Simulation summary

Ba2LaFe3O9 (space group #164), +2% uniaxial strain along [11-20], other dimensions held by PET-OMat-S (machine-learned potential) -> energy relative to the unstrained cell 3.824 meV/atom, uniaxial stress, positive in tension 4.700 GPa
BaSrRu2O6 (space group #123), -3% biaxial strain in the (001) plane by DFT-PBE -> lattice constant a 3.890 Å, lattice constant c 8.246 Å, density 6.960 g/cm³, mean distance to the nearest neighbour 2.130 Å, shortest distance from O to its first shell of neighbours 1.946 Å, longest distance from O to its first shell of neighbours 2.088 Å
cubic SrTiO3 (space group #221), +2% uniaxial strain along [001] by DFT-PBE (remark: without LO-TO splitting) -> highest zone-center phonon 510 cm⁻¹; vs experimental value: unstrained SrTiO3 (cubic perovskite, Pm-3m): highest zone-centre phonon 546 cm⁻¹ (earlier experimental reports)
TiNiAl4 (space group Amm2) by DFT-PBEsol -> volume 14.4 Å³ per atom
CdZnSSe (space group #156) by optB88-vdW (remark: doubtful: it includes the strain energy of another functional's geometry) -> formation energy -0.70 eV per atom
In2GaAl3As6 (space group #156) by DFT-PBE -> calculated smallest direct gap 0.238 eV
V3MoO6 (space group #146) by DFT-PBEsol -> density of states within about 0.2 eV of the Fermi level 0.333 states/eV per atom, spin polarisation near the Fermi level 42.41 %, largest spin moment on one atom 1.224 μB
rocksalt ScN (space group #225), at 5 GPa by DFT-PBE -> density of states within about 0.2 eV of the Fermi level 0.023 states/eV per atom
SrFeNbO5 (space group #15) by PBE+U -> largest spin moment on one atom 4.200 μB
Suzuki-type Li6MgCl8 (space group #225) by DFT-PBEsol -> formation energy -1.90 eV per atom
Sn3GeO8 (space group #25) by MACE-MPA-0 (machine-learned potential) -> energy relative to the Immm order 6.039 meV/atom
In3P2As (space group #156), -0.75% biaxial strain in the (0001) plane by PET-OMat-S+D3(BJ) (machine-learned potential) -> volume 26.3 Å³ per atom
TiMoCo4 (space group #187) by EAM (force field) (remark: without LO-TO splitting) -> highest zone-center phonon 401 cm⁻¹
CoSn2 (space group #140), +3% biaxial strain in the (001) plane by DFT-PBEsol -> calculated band gap 0.00 eV
Si4GeC2Sn (space group #6), +1.5% biaxial strain in the (100) plane by DFT-PBEsol -> volume 16.4 Å³ per atom
GaB4N5 (space group R3m), -1% biaxial strain in the (10-10) plane by DFT-r2SCAN -> lattice constant c 32.95 Å, density 4.461 g/cm³, mean distance to the nearest neighbour 1.557 Å, shortest distance from N to its first shell of neighbours 1.495 Å, longest distance from N to its first shell of neighbours 1.645 Å, strain normal to the (10-10) plane 0.400 %
hexagonal-diamond Ge (space group P63/mmc), +1.2% biaxial strain in the (0001) plane by GFN1-xTB (tight binding) (remark: without LO-TO splitting) -> highest zone-center phonon 227 cm⁻¹; vs experimental value: unstrained Ge (4-layer polytype, P63/mmc): highest zone-centre phonon 299 cm⁻¹ (powder, Raman)
Pb3Zr2TiO9 (space group Amm2), at 6 GPa by PET-MAD-S 1.6 (machine-learned potential) -> volume 13.4 Å³ per atom
1T-HfSe2 (space group P-3m1), at 4 GPa by PBE+D3(BJ) -> volume 22.2 Å³ per atom
Ta3Nb5N8 (space group P3m1), -1.6% biaxial strain in the (0001) plane by MACE-MPA-0 (machine-learned potential) -> volume 10.7 Å³ per atom
Li6HgCl8 (space group #225) by DFT-PBE -> volume 19.3 Å³ per atom
1T-HfS2 (space group #164) by PET-MAD-S 1.6+D3(BJ) (machine-learned potential) -> volume 22.4 Å³ per atom
In3AlO6 (space group R3), +2.4% biaxial strain in the (0001) plane by MACE-MPA-0 (machine-learned potential) -> energy relative to the unstrained cell 14.32 meV/atom, mean in-plane stress, positive in tension 7.852 GPa
Hf2NbTiO8 (space group P-4m2), on the lattice of Hf2GeTiO8 by DFT-PBE -> magnetic moment 0.03 μB per atom
K2SiBrI5 (space group #107) by MACE-MPA-0 (machine-learned potential) -> lowest optical phonon at the zone centre (negative if imaginary) -27.35 cm⁻¹
PdAuSn8 (space group #21), -3% biaxial strain in the (100) plane by DFT-r2SCAN -> mean in-plane stress, positive in tension -3.204 GPa
GeSi5 (space group P3m1), -2% biaxial strain in the (0001) plane by GFN1-xTB (tight binding) (remark: doubtful: the gap is so narrow that the bands may be inverted) -> electron effective mass 0.47 electron masses
HfZrS4 (space group P3m1) by LDA (VWN) -> electron effective mass 0.67 electron masses
SrAu5 (space group #191) by WC -> density of states within about 0.2 eV of the Fermi level 0.348 states/eV per atom
CaC2-II by RPBE -> calculated smallest direct gap 2.695 eV
Mn2SbPSe6, sheet by DFT-PBE (remark: not the ground state) -> density of states within about 0.2 eV of the Fermi level 0.348 states/eV per atom, spin polarisation near the Fermi level 71.09 %, largest spin moment on one atom 3.685 μB
HfZrS3Se (space group P3m1), +1.2% biaxial strain in the (0001) plane by GW (G₀W₀@PBE) -> calculated smallest direct gap 2.039 eV